Simulation summary

Task: estimate the r²SCAN result for AuSnBi [P-43m] (keeping the AgSnBi lattice).
Answer: calculated energy gap 0.00 eV

Task: estimate the r2SCAN+D3(BJ) result for MnFeSe2 [P-4m2] (uniaxially strained by -1.5% along [001]).
Answer: average transverse strain 0.156 %

Q: What does r²SCAN give for Hg3Zn3Se5Te [P3m1] (remark: without LO-TO splitting)?
A: The highest phonon wavenumber at q = 0 (without LO–TO splitting) is 228 1/cm.

Q: What does HSE06 give for In3GaAs4 [I4/mmm] (at 2 GPa)?
A: The calculated energy gap is 0.00 eV.
In experiments on In3GaAs4 (alloy, F-43m) at ambient pressure, the band gap is 0.57 eV (13 K, photoluminescence).

Q: What does SevenNet-l3i5 (machine-learned potential) give for Ti2Ir [Fd-3m]?
A: The bulk modulus B is 183 GPa.

Task: estimate the r²SCAN result for BeAg2GeS4 [I-4].
Answer: volume 19.7 A^3/atom

Q: What does TM give for C4H12CuN2O6 [C2/c] (remark: doubtful: it includes the strain energy of another functional's geometry)?
A: The ΔE_f is -0.63 eV per atom.

Task: estimate the MACE-MPA-0 (machine-learned potential) result for Ba4Ti3O10 [I4/mmm] (remark: without LO-TO splitting).
Answer: highest phonon wavenumber at q = 0 (without LO–TO splitting) 642 1/cm

Q: What does MACE-MPA-0 (machine-learned potential) give for SrCoCuGe2 [I-4m2]?
A: The G_VRH is 34.49 GPa, the Hill-averaged Young's modulus is 87.69 GPa, the elastic stiffness coefficient c11 is 128.1 GPa, the elastic stiffness coefficient c12 is 20.32 GPa, the elastic stiffness coefficient c13 is 50.80 GPa and the elastic stiffness coefficient c33 is 78.56 GPa.

Q: What does r²SCAN give for Cu2Te3 [R-3m]?
A: The density of electronic states g(E) within roughly 0.2 eV on either side of the Fermi level is 0.553 states/eV per atom.

Task: estimate the r2SCAN+SOC result for Ta5Nb4 [Fmmm].
Answer: density of electronic states g(E) within roughly 0.2 eV on either side of the Fermi level 1.277 states/eV per atom

Task: estimate the LDA result for Pt4SiGe3 [Pm] (remark: doubtful: it includes the strain energy of another functional's geometry).
Answer: ΔE_f -0.55 eV per atom

Q: What does HSE06 give for corundum-type indium(III) oxide?
A: The unit-cell edge length a is 5.500 Å, the unit-cell edge length c is 14.59 Å, the crystal density is 7.240 g/cm^3, the mean nearest-neighbour (NN) spacing is 2.128 Å, the min. In–1NN distance is 2.128 Å and the distance from In to its farthest first-shell neighbor is 2.257 Å.
In the lab, it shows a = 5.483, c = 14.493 Å (powder XRD) and a density of 7.31 g/cm³ (corundum type, calculated from cell).

Q: What does SevenNet-l3i5 (machine-learned potential) give for Pd6IrPt [P4/mmm]?
A: The lowest q = 0 optical phonon frequency ν_opt (minus sign if imaginary) is 87.46 1/cm.

Q: What does HSE06 give for Hf3MnPd12 [P4/mmm] (+3% shear strain between [001] and [110])?
A: The calculated energy gap is 0.00 eV.

Q: What does TM give for C15 uranium dialuminide (uniaxially strained by +3% along [001], zero transverse strain)?
A: The density of electronic states g(E) within roughly 0.2 eV on either side of the Fermi level is 1.678 states/eV per atom, the spin polarization near the Fermi level is 47.47 %, the maximum local spin moment is 2.335 μB, the elastic strain energy is 10.20 meV atom⁻¹ and the uniaxial normal stress (compression negative) is 5.681 GPa.

Task: estimate the GAM result for AuPd2CuSn2 [P3m1] (uniaxially strained by +0.5% along [1-100]).
Answer: volume 17.8 A^3/atom

Task: estimate the BEEF-vdW result for FeIr2Al4 [P4/mmm].
Answer: ΔE_f -0.64 eV per atom

Task: estimate the r²SCAN result for Cr2Co3Sn2 [R3m] ((0001)-plane biaxial strain: -1%) (remark: doubtful).
Answer: density of electronic states g(E) within roughly 0.2 eV on either side of the Fermi level 0.985 states/eV per atom, spin polarization near the Fermi level 76.22 % and maximum local spin moment 3.037 μB

Q: What does optB88-vdW give for TiCo2IrSi5 [P3m1]?
A: The volume is 14.3 A^3/atom.

Q: What does RPA@r2SCAN give for W2Au [I4/mmm]?
A: The ΔE_f is 0.45 eV per atom.

Task: estimate the PBEsol result for PbSnSeTe [P4mm] (uniaxially strained by +1.5% along [001]).
Answer: unit-cell edge length a 4.384 Å, unit-cell edge length c 12.65 Å, crystal density 7.271 g/cm^3, mean nearest-neighbour (NN) spacing 2.972 Å, min. Se–1NN distance 2.823 Å and distance from Se to its farthest first-shell neighbor 3.320 Å

Task: estimate the PET-OMat-S (machine-learned potential) result for Hf2Ir2Co2InSn [P-4m2] (remark: without LO-TO splitting).
Answer: highest phonon wavenumber at q = 0 (without LO–TO splitting) 194 1/cm

Task: estimate the r²SCAN result for β-tin [I41/amd] (uniaxially strained by -1.2% along [001]).
Answer: unit-cell edge length a 5.884 Å, unit-cell edge length c 3.177 Å, crystal density 7.169 g/cm^3, mean nearest-neighbour (NN) spacing 3.047 Å, min. Sn–1NN distance 3.047 Å and distance from Sn to its farthest first-shell neighbor 3.177 Å
Measurements on unstrained Sn (beta, tetragonal, I41/amd) find a = 5.831, c = 3.182 Å. Measurements on unstrained Sn (β (white), I41/amd) find a density of 7.31 g/cm³ (293 K).